{"compound": "CaCuIn", "space_group": "P31m, #157", "system": "neutral missing copper atom (V_Cu) (next to 3 Ca and 6 In), 27-atom cell, from the pure elements", "method": "r²SCAN+SOC", "defect formation energy [eV]": 0.33}
{"compound": "TiPdGe", "space_group": "P31m, #157", "system": "manganese incorporated on the titanium sublattice (Mn_Ti), 1 in 9", "method": "DFT-HSE06", "remark": "doubtful: the cell isn't fully relaxed", "density of states within about 0.4 eV of the Fermi level [states/eV per atom]": 0.332, "spin polarisation near the Fermi level [%]": 1.33, "net spin moment of the cell [μB]": 4.457, "largest spin moment on one atom [μB]": 4.433}
{"compound": "Ta₂NbV₂N₅", "space_group": "P3m1, #156", "system": "neutral vanadium-on-tantalum antisite (site 1 of 2), 40-atom cell, from the pure elements", "method": "PET-OMat-S (machine-learned potential)", "defect formation energy [eV]": -0.03}
{"compound": "Ti₂Cr₂CN₃", "space_group": "R-3m, #166", "system": "(11-20) surface plane, 7.4 Å film", "method": "DFT-PBEsol", "remark": "doubtful", "surface energy [J/m2]": 2.46}
{"compound": "BaMg₆Ag₂Au₂", "space_group": "Amm2, #38", "method": "DFT-HSE06", "calculated band gap [eV]": 0.00}
{"compound": "Pb₆SSe₂Te₃", "space_group": "P3m1, #156", "system": "iodine incorporated on the selenium sublattice (I_Se) (site 2 of 2), 1 in 8", "method": "PET-MAD-S 1.6 (machine-learned potential)", "substitution energy [eV]": 0.31}
{"compound": "famatinite-type In₀.₂₅Ga₀.₇₅N", "system": "neutral missing nitrogen atom (V_N), 32-atom cell", "method": "DFT-HSE06", "calculated widest gap near the Fermi level [eV]": 2.223, "calculated gap between filled and empty levels [eV]": 0.000, "measured": "In0.25Ga0.75N (alloy, P63mc): band gap = 2.55 eV (film, 105 nm, 295 K, optical transmission)"}
{"compound": "Ba₂MnPt₃Sn₄", "space_group": "P-4m2, #115", "system": "neutral missing tin atom (V_Sn) (site 2 of 3), 30-atom cell, from the pure elements", "method": "PET-OMat-S (machine-learned potential)", "defect formation energy [eV]": 1.69}
{"compound": "nickel (Ni)", "method": "PBEsol+DMFT", "largest lasting moment of a d shell in the paramagnet [μB]": 0.308, "largest instantaneous moment of a d shell [μB]": 1.038}
{"compound": "LiAlSe2", "space_group": "I-42d", "system": "neutral Se vacancy, 32-atom cell", "method": "ωB97X", "calculated widest gap near the Fermi level [eV]": 7.812, "calculated gap between filled and empty levels [eV]": 7.812, "measured": "undoped LiAlSe2 (Pna21): band gap = 3.6 eV (powder, optical band gap)"}
{"compound": "Au3Ag2Bi3", "space_group": "P63/mcm", "system": "neutral Au-on-Ag antisite, 32-atom cell, from the pure elements", "method": "DFT-HSE06", "remark": "doubtful: it includes the strain energy of another functional's geometry", "defect formation energy [eV]": 0.10}
{"compound": "InGa₂AsSb₂", "space_group": "Cm, #8", "method": "PET-OMat-S (machine-learned potential)", "lowest optical phonon at the zone centre (negative if imaginary) [cm⁻¹]": 45.84}
{"compound": "AuCu₁₄Zn", "space_group": "Amm2, #38", "method": "DFT-HSE06", "density of states within about 0.4 eV of the Fermi level [states/eV per atom]": 0.220}
{"compound": "GaAl₂Sb₃", "space_group": "Cc, #9", "system": "tellurium incorporated on the antimony sublattice (Te_Sb) (site 1 of 3), 4.17% Te", "method": "DFT-PBEsol", "calculated widest gap near the Fermi level [eV]": 0.806, "calculated gap between filled and empty levels [eV]": 0.000}
{"compound": "NiAl3", "space_group": "Pnma", "system": "Cd substituting for Al (3-fold site), 1 in 24", "method": "DFT (LDA)", "remark": "doubtful: it includes the strain energy of another functional's geometry", "substitution energy [eV]": 0.94}
{"compound": "Co₂PdAu₅Ni₆", "space_group": "C2, #5", "method": "EAM (force field)", "bulk modulus [GPa]": 146}
{"compound": "ZnInGa", "space_group": "C2/m, #12", "system": "(001) surface plane, 17.9 Å film", "method": "DFT-r2SCAN", "calculated band gap [eV]": 0.00}
{"compound": "V₆Cr₅Al", "space_group": "C2/m, #12", "system": "titanium incorporated on the vanadium sublattice (Ti_V) (next to 1 Al, 7 Cr and 6 V), 1 in 12", "method": "DFT-PBEsol", "substitution energy [eV]": 0.26}
{"compound": "Au3In3BiSb2", "space_group": "P3m1", "method": "DFT-PBEsol", "volume [Å³/atom]": 25.0}
{"compound": "Ti₅Au₂Al", "space_group": "I4/mmm, #139", "method": "EAM (force field)", "lowest optical phonon at the zone centre (negative if imaginary) [cm⁻¹]": 79.77}
{"compound": "ordered In₀.₈Ga₀.₂P₀.₆Sb₀.₄", "space_group": "I-4m2, #119", "system": "neutral antimony-on-phosphorus antisite (Sb_P) (next to 4 In), 30-atom cell, from the pure elements", "method": "DFT-HSE06", "remark": "doubtful: it includes the strain energy of another functional's geometry", "defect formation energy [eV]": 0.25}
{"compound": "ordered BaTa₀.₅Nb₀.₅O₃", "space_group": "Fm-3m, #225", "system": "iron incorporated on the tantalum sublattice (Fe_Ta), 1 in 4", "method": "SCAN+rVV10", "spin polarisation near the Fermi level [%]": -22.38, "largest spin moment on one atom [μB]": 3.627}
{"compound": "Ca₂Ir₂GaSi", "space_group": "P4mm, #99", "system": "magnesium incorporated on the calcium sublattice (Mg_Ca) (8-fold site), 1 in 8", "method": "SevenNet-l3i5 (machine-learned potential)", "substitution energy [eV]": 0.59}
{"compound": "eldfellite (NaFeS₂O₈)", "system": "neutral missing sulfur atom (V_S), 36-atom cell", "method": "DFT-r2SCAN", "remark": "not the ground state", "mean outward shift of the defect site's first shell of neighbours [Å]": -0.228, "largest shift of a host atom [Å]": 1.454}